Simulation summary

Task: estimate the MACE-MPA-0 (machine-learned potential) result for CdRhNiHg in F-43m.
Answer: E_form 0.1 eV per atom

Q: What does PET-OMat-S (machine-learned potential) give for rhombohedral LaGaO3 in R-3c (at 10 GPa)?
A: The average volume per atom is 12 Å^3/atom.
As measured, LaGaO3 (R-3c) at ambient pressure has a volume of 11.91 Å³/atom (diffraction).